| Crystal | Symmetry | Case | measured | Functional | Remark | Result |
|---|---|---|---|---|---|---|
| TiSiC2 | P3m1 | P substituting for C (site 6 of 8), 1 in 24 | - | DFT-LDA | doubtful: the moment doesn't fit the electron count, so bands are partly filled on this k-mesh | theoretical largest energy gap near the Fermi level 0.940 eV; theoretical energy gap between occupied and unoccupied states 0.000 eV |
| HfGeSi2O8 | C2 | neutral oxygen vacancy (2-fold site), 24 atoms per supercell | - | TASK | doubtful | theoretical largest energy gap near the Fermi level 1.828 eV |
| Pb2ZrTiO6 | P4mm | - | - | LDA+U | - | theoretical largest energy gap near the Fermi level 2.190 eV; theoretical energy gap between occupied and unoccupied states 2.190 eV |
| Mg2GeSiN4 | Pc | neutral N vacancy (site 3 of 4), 32-atom cell | - | revPBE+D3(BJ) | - | theoretical largest energy gap near the Fermi level 1.766 eV; theoretical energy gap between occupied and unoccupied states 0.355 eV |
| Cd2HgS2Se | Cm | - | - | rVV10 | - | theoretical largest energy gap near the Fermi level 0.208 eV; theoretical energy gap between occupied and unoccupied states 0.208 eV |
| wurtzite AlAs | - | - | AlAs (F-43m): band gap 2.17 eV (indirect, approximate) | GGA-PBE | - | theoretical largest energy gap near the Fermi level 1.780 eV; theoretical energy gap between occupied and unoccupied states 1.780 eV |
| GaAlO3 | R3c | tin substitutional on gallium, 1 out of 8 | GaAlO3 (alloy, R-3c): band gap 6.45 eV (film, XPS energy-loss onset) | GGA-PBEsol | - | theoretical largest energy gap near the Fermi level 3.084 eV; theoretical energy gap between occupied and unoccupied states 0.000 eV |
| Al4PAs2Sb | Pm | - | - | PBEsol+D3 | - | theoretical largest energy gap near the Fermi level 0.612 eV; theoretical energy gap between occupied and unoccupied states 0.612 eV |
| β-Si3N4 | P63/m | germanium substitutional on silicon, 1 out of 12 | undoped Si3N4 (amorphous): band gap 5.0 eV (298 K) | HSE06@PBE | - | theoretical largest energy gap near the Fermi level 5.464 eV; theoretical energy gap between occupied and unoccupied states 5.464 eV |
| In4Ga3AlN8 | Pm | tin substitutional on gallium (site 3 of 3), 1 out of 6 | - | DFT-LDA | - | theoretical largest energy gap near the Fermi level 0.314 eV; theoretical energy gap between occupied and unoccupied states 0.000 eV |
| HfSnS2Se2 | P3m1 | - | - | HSE | - | theoretical largest energy gap near the Fermi level 1.277 eV; theoretical energy gap between occupied and unoccupied states 1.277 eV |
| WS2 | - | bromine substitutional on sulfur in a sheet, 1 out of 24 | - | GGA-PBEsol | doubtful: the moment doesn't fit the electron count, so bands are partly filled on this k-mesh | theoretical largest energy gap near the Fermi level 1.652 eV; theoretical energy gap between occupied and unoccupied states 0.000 eV |
| layered hexagonal AlN | P63/mmc | neutral nitrogen interstitial, 48 atoms per supercell | undoped AlN (hexagonal): band gap 6.2 eV (300 K, direct) | GGA-PBE | - | theoretical largest energy gap near the Fermi level 2.403 eV; theoretical energy gap between occupied and unoccupied states 0.521 eV |
| MgZn2O3 | P-3m1 | neutral magnesium-on-zinc antisite, +3% biaxial strain in the (0001) plane (cubic {111}), 24-atom supercell | MgZn2O3 (alloy, P63mc): band gap 3.99 eV (film, optical transmission) | HSE06@PBE | - | theoretical largest energy gap near the Fermi level 3.719 eV; theoretical energy gap between occupied and unoccupied states 3.719 eV |
| SiO2 | P-1 | neutral silicon vacancy (site 1 of 2), 36 atoms per supercell | undoped SiO2 (quartz, P3121): band gap 9.0 eV (approximate) | HSE06@PBE | - | theoretical largest energy gap near the Fermi level 3.889 eV; theoretical energy gap between occupied and unoccupied states 2.127 eV; total magnetic moment per cell 4 Bohr magnetons |
| BiSbSeTe2 | Cm | neutral antimony vacancy (next to 3 Se and 3 Te), 30 atoms per supercell | - | HSE | - | theoretical largest energy gap near the Fermi level 0.512 eV; theoretical energy gap between occupied and unoccupied states 0.000 eV; total magnetic moment per cell 0.990 Bohr magnetons; maximum local spin moment 0.082 Bohr magnetons |